Calculated properties

Compound & Symmetry & Functional & Result & observed \\
\hline
Ac2Ni2Br & R-3m & r2SCAN+rVV10 & DOS at E$_F$ with SOC 0.73 per eV per atom & - \\
PbS & P2$_1$/m & HSE06 & calculated direct band gap 1.36 eV; calculated E$_g$^SOC 1.12 eV; calculated min. direct gap (incl. SOC) 1.23 eV & PbS (Fm-3m): band gap = 0.4 eV (bulk); PbS (rocksalt, Fm-3m): smallest direct gap = 0.41 eV (300 K, direct) \\
NiRuAl2 & P4/mmm & r2SCAN & formation energy -0.74 eV per atom & - \\
La$_2$PdAl$_3$ & P6$_3$/mmc & r2SCAN & calculated band gap E$_g$ 0.00 eV & - \\
RbAmPo$_2$ & R-3m & r2SCAN+rVV10 & density of states at the Fermi energy 0.84 per eV per atom & - \\
Pu$_2$TcN$_3$ & Immm & r2SCAN & DOS at E$_F$ with SOC 0.65 per eV per atom & - \\
Zr$_3$AgO & Pm-3m & r2SCAN & C$_{abs}$/V of a small sphere in water (400–700 nm) 16 μm²/μm³; C$_{abs}$/V of a small sphere in water (700–1350 nm) 6.1 μm²/μm³ & - \\
NaAgPtF$_6$ & P-31c & r2SCAN & formation energy -1.87 eV per atom & - \\
Ru$_4$AlGe$_3$ & P4/mmm & r2SCAN & V$_{zz}$(Al) 0.52 ×10²¹ V/m²; η$_Q$(Al) 0.00; magnitude of C$_Q$(Al) 1.85 MHz; maximum aluminum nuclear quadrupole resonance (NQR) frequency 0.554 MHz & - \\
UNi4Sn & F-43m & r2SCAN & shortest Ni–Ni bond length 2.46 Å; distance between the nearest nickel and tin atoms 2.91 Å; distance between the nearest uranium and nickel atoms 2.91 Å & - \\
Ag$_5$AsSe$_6$ & C2/m & r2SCAN & partial DOS of Ag 4d states at E$_F$ per eV and Ag atom 0.23; partial DOS of As 4s states at E$_F$ per eV and As atom 0.22; partial DOS of As 4p states at E$_F$ per eV and As atom 0.10; partial DOS of Se 4p states at E$_F$ per eV and Se atom 0.73 & - \\
BaCaPCl & R3m & r2SCAN + spin-orbit coupling & valence-band spin-splitting energy 0.00 meV; conduction-band spin splitting 0.00 meV & - \\
benjaminite Ag$_3$Bi$_7$S$_{12}$ & - & r2SCAN & bulk-to-shear modulus ratio 2.67; v$_l$ 3.12 km/s; transverse speed of sound 1.56 km/s; average sound velocity 1.75 km/s; θ$_{Debye}$ 179 K; minimum lattice thermal conductivity 0.41 W/m·K & - \\
C$_{18}$H$_{12}$N$_4$O$_4$ & P-1 & r2SCAN+rVV10 & average volume per atom 9.4 Å³/atom & volume = 10.31 Å³/atom (298 K, diffraction) \\
La$_3$Mg$_4$ & I4/mmm & r2SCAN & perceptual lightness L* 87; CIE a* -2; CIELAB b* 3; chroma C* 4 & - \\
NbIr$_3$ & P6$_3$/mmc & r2SCAN & density of states at the Fermi energy 0.35 per eV per atom & - \\
V$_2$CoPt$_3$ & Cmmm & r2SCAN & density of states at the Fermi energy 0.72 per eV per atom & - \\
ScMnAl$_5$ & P4/mmm & r2SCAN & distance between the nearest manganese and aluminum atoms 2.50 Å; shortest Al–Al bond length 2.69 Å; distance between the nearest scandium and aluminum atoms 2.90 Å & - \\
Ca$_{13}$Pd$_2$ & P-1 & r2SCAN & G-modulus 10.9 GPa; Young's modulus E 27.5 GPa; lateral contraction ratio ν 0.26; crystallographic density D$_x$ 2.09 g/cm3; bulk modulus −V(∂P/∂V) 19.0 GPa; universal anisotropy 0.29 & - \\
Dion–Jacobson layered perovskite CsLaNb$_2$O$_7$ & - & HSE06 & calculated direct band gap 3.35 eV; calculated E$_g$^SOC 3.07 eV & - \\
TlTaOCl$_4$ & C2 & r2SCAN+rVV10 & distance between the nearest tantalum and oxygen atoms 1.83 Å; distance between the nearest tantalum and chlorine atoms 2.38 Å; distance between the nearest thallium and chlorine atoms 3.20 Å & - \\
FrCmO2 & P63/mmc & HSE06 & calculated direct band gap 3.32 eV; calculated E$_g$^SOC 2.88 eV & - \\
Hf$_2$GaTe & Cmcm & r2SCAN+rVV10 & plasma frequency 3.32 eV; Fermi-surface rms average of v$_F$ 5.55 ×10⁵ m/s; product of electrical resistivity ρ and carrier mean free path λ 25.4 ×10⁻¹⁶ Ω m²; minimum unscreened plasma frequency 2.56 eV; plasma frequency along the direction where it is highest 4.00 eV; resistivity scaling figure of merit ρλ for the best axis 17.3 ×10⁻¹⁶ Ω m² & - \\
Nb$_6$WFe & I4/mmm & r2SCAN & average volume per atom 17.0 Å³/atom & - \\
LaPuZn$_2$As$_2$O$_2$ & P4mm & r2SCAN & distance between the nearest plutonium and oxygen atoms 2.33 Å; distance between the nearest lanthanum and oxygen atoms 2.38 Å; distance between the nearest zinc and arsenic atoms 2.55 Å & - \\
Sc$_4$PdZn$_3$ & P4/mmm & r2SCAN & elastic tensor component C$_{11}$ 132 GPa; elastic tensor component C$_{12}$ 71.2 GPa; elastic tensor component C$_{13}$ 69.8 GPa; elastic tensor component C$_{33}$ 125 GPa; elastic tensor component C$_{44}$ 63.4 GPa; elastic tensor component C$_{66}$ 68.0 GPa & - \\
KNa$_2$CuBr$_4$ & Cmcm & r2SCAN+rVV10 & electron effective mass along a 0.30 m_e; effective mass of electrons along the crystallographic c axis 0.39 m_e; m$_e$* along b 0.39 m_e & - \\
KHgI & P4/nmm & r2SCAN + spin-orbit coupling & valence-band spin-splitting energy 0.00 meV; valence-band linear Rashba/Dresselhaus spin-splitting coefficient 0.00 eV Å; conduction-band spin splitting 0.00 meV; conduction band spin splitting parameter α$_c$ 0.00 eV Å & - \\
Ca2LaSnO & P4/mmm & r2SCAN & formation energy -1.69 eV per atom & - \\
CdThF6 & Fm-3m & r2SCAN & formation energy -3.60 eV per atom & - \\
CsBeP & P4/nmm & r2SCAN+rVV10 & Bader volume averaged over Cs sites 42.6 Å³; Bader volume averaged over Be sites 2.5 Å³; Bader volume averaged over P sites 32.4 Å³ & - \\
Mg$_3$NpZr$_2$N$_6$ & C2/m & r2SCAN & n-type DOS effective mass 0.67 m_e; conduction band effective density of states N$_c$ at 300 K 1.4e+19 per cm³; spacing of the two lowest conduction bands in the spin channel of the CBM 0.15 eV; hole eff. mass 6.2 m_e; density of states effective mass of holes 9.0 m_e; valence-band effective DOS at 300 K 6.7e+20 per cm³ & - \\